A (001) surface slab of mercury (about 8 Å thick, with Li for the outermost Hg) was studied in DFT (PBEsol), where its computed energy gap equals 0.0 eV.

Na2SrCdSb2 (space group Pmc21) was studied in SevenNet-l3i5 (machine-learned potential), where its B0 equals 26 GPa.

TiPtSiGe (space group Pmc21) was studied in PET-OMAD-S (machine-learned potential) (remark: doubtful: it relaxed to a cell whose proportions differ from the given one's by over 8%), where its E_f equals -0.6 eV atom⁻¹.

Within r2SCAN+rVV10, a 2D form of CuNi2I6 (space group C2/m) (1 layer) (remark: not the ground state) is found to have a net spin moment of 0.5 μB per atom.

tetragonal Heusler FeRh2Sb was studied in revPBE, where its net spin moment equals 0.8 μB per atom. In the lab, FeRh2Sb (phase not stated) shows a saturation moment per atom of 0.7 μB (77 K, in 7 kOe).

Within r2SCAN meta-GGA, chalcopyrite CuInSe2 (space group I-42d) is found to have a Hill-averaged shear modulus GH of 23.26 GPa, a polycrystalline Young's modulus (Hill) of 61.93 GPa, an elastic constant C11 of 79.27 GPa, an elastic constant C12 of 51.77 GPa, an elastic constant C13 of 52.05 GPa and an elastic constant C33 of 80.14 GPa. Experimentally, it has a shear modulus of 21.81 GPa (polycrystal, 295 K, from pulse-echo speeds of sound) and a Young's modulus of 68.8 GPa (chalcopyrite, ultrasound).

A neutral Ga interstitial in Ga2AlP2As (space group P3m1) (24-atom cell, from the pure elements) was studied in PBE+D3 (remark: doubtful: it includes the strain energy of another functional's geometry), where its E_f equals 3.1 eV.

yttrium indium oxide (space group R32) was studied in DFT-LDA, where its E_f equals -2.9 eV atom⁻¹.